Calculated properties

As measured, unstrained U3Si (I4/mcm) has a band gap of 0 eV (metallic, no gap). According to HSE06 hybrid DFT, tetragonal U3Si ((100) plane strained biaxially by +3.6%) has a calculated band gap of 0.0 eV.
Measurements on InN (P63mc) find a volume of 15.39 Å³/atom (diffraction). At the PET-OMat-S (machine-learned potential) level, rock-salt InN (Fm-3m) shows a volume of 13 Å³ per atom.
According to HSE06 hybrid DFT, rhombohedral Ni3CoGeSi3 (R3) ((0001) plane strained biaxially by -3%) has a calculated band gap of 0.0 eV.
At the r2SCANh level, hexagonal Ga5C3N (P6_3mc) shows a calculated smallest direct gap of 1.237 eV.
In experiments on unstrained ScVO4 (I41/amd), a = 6.779, c = 6.132 Å (powder X-ray diffraction) and the density is 3600 kg/m³. According to HSE06 hybrid DFT, zircon-type ScVO4 (I41/amd) (-1.5% biaxial strain in the (110) plane) has a lattice constant a of 6.800 Å, a lattice constant c of 6.018 Å, a density of 3.818 g/cm³, a mean distance to the nearest neighbour of 1.765 Å, a shortest distance from O to its first shell of neighbours of 1.690 Å and a longest distance from O to its first shell of neighbours of 1.690 Å.
At the optB88-vdW level, tetragonal SnMg2SrGe (I4mm) (remark: doubtful: the average over energy may be far from the value at the Fermi level itself, and can even change the other way) shows a density of states within about 0.4 eV of the Fermi level of 0.332 states/eV per atom.
According to GW (G0W0 from LDA), cubic PbPdZr (F-43m) (same cell size and shape as TiPdPb) has a calculated smallest direct gap of 1.372 eV.
According to MS-B86bl, Cd4La3YPd8 (R-3m) has a volume of 22 Å³ per atom.